K2Ge2Se5 (P21/c): calculated and measured properties

Volume. Calculations give 31.04 Å³/atom with r2SCAN+rVV10, 32.58 Å³/atom with r2SCAN, 31.62 Å³/atom with PBEsol, 33.69 Å³/atom with HSE06, 34.1 Å³/atom with MACE-MPA-0 (machine-learned potential) and 30.91 Å³/atom with vdW-DF-C09. Experiment gives 31.09 Å³/atom (100 K, diffraction).